Computed values

Calculations on Ni5Ga3Pb2 (Cmcm) with PBE yield a ΔHf of -0.13 eV/atom.

With optB86b-vdW, we obtain for cristobalite-type BAsO4 (I-4) ((001)-plane biaxial strain: +3%) a calculated smallest direct gap of 4.632 eV.

Calculations on MgSnO2 (P3m1) with PBEsol yield a crystal density of 4.975 g/cc, an average nearest-neighbour interatomic distance of 2.089 Å, a unit-cell edge length a of 3.268 Å, a cell length c of 18.94 Å and a Sn-site bond length averaged over the 4 nearest neighbours of 2.310 Å.

With PBEsol, we obtain for MnAl2Te4 (Fmm2) ((001)-plane biaxial strain: -2.4%) (remark: doubtful: the gap is so narrow that the bands may be inverted) a hole conductivity effective mass (directional harmonic mean) of 0.333 m_0.

Calculations on Ti2CTe2 (I4/mmm) with rVV10 yield an atomic volume of 23.0 A^3/atom.

Calculations on Ti2NbCo8Cu (Pmm2) ((001)-plane biaxial strain: -1%) with LDA yield a near-Fermi-level density of states (DOS, window half-width ≈ 0.4 eV) of 1.342 states/eV per atom.

With r²SCAN, we obtain for hexagonal WC (P-6m2) an atomic volume of 10.4 A^3/atom. Measurements on it find a volume of 10.38 Å³/atom (diffraction).

Calculations on Ga5ScN6 (R3) with r²SCAN yield a crystal density of 5.548 g/cc, an average nearest-neighbour interatomic distance of 1.961 Å, a unit-cell edge length a of 5.632 Å, a cell length c of 15.61 Å and a Sc-site bond length averaged over the 4 nearest neighbours of 2.080 Å.

Calculations on ordered In0.5Ga0.5P0.5As0.5 (Cm) ((001)-plane biaxial strain: -1.5%) with PBE yield a calculated smallest direct gap of 0.170 eV.

Calculations on GdPd3P (P4/nmm) with PBE+U yield a highest spin magnetic moment among all atomic sites of 6.900 μ_B.

Calculations on a two-dimensional (2D) nanosheet of NbWS4 (biaxial strain ε∥ = +2.4%) with PBEsol (remark: without LO-TO splitting) yield an ω_max(Γ) of 389 1/cm.

With PBEsol, we obtain for a sheet of CdNiTiTe4 (+1% biaxial strain in its plane) a near-Fermi-level density of states (DOS, window half-width ≈ 0.2 eV) of 0.847 states/eV per atom and a highest spin magnetic moment among all atomic sites of 0.018 μ_B.